DFT results

| compound | symmetry | case | theory | density of states within about 0.2 eV of the Fermi level [states/eV per atom] | spin polarisation near the Fermi level [%] | largest spin moment on one atom [μB] | energy relative to the unstrained cell [meV/atom] | shear stress [GPa] | expt. |
|---|---|---|---|---|---|---|---|---|---|
| AlB2-type CrB2 | P6/mmm | +1.5% shear strain between [1-100] and [11-20] | HISS | 0.161 | 3.11 | 2.557 | 1.649 | 4.430 | unstrained CrB2 (hexagonal C32 (AlB2-type), P6/mmm): ordered moment = 0.5 μB (single crystal, for Cr, neutron scattering) |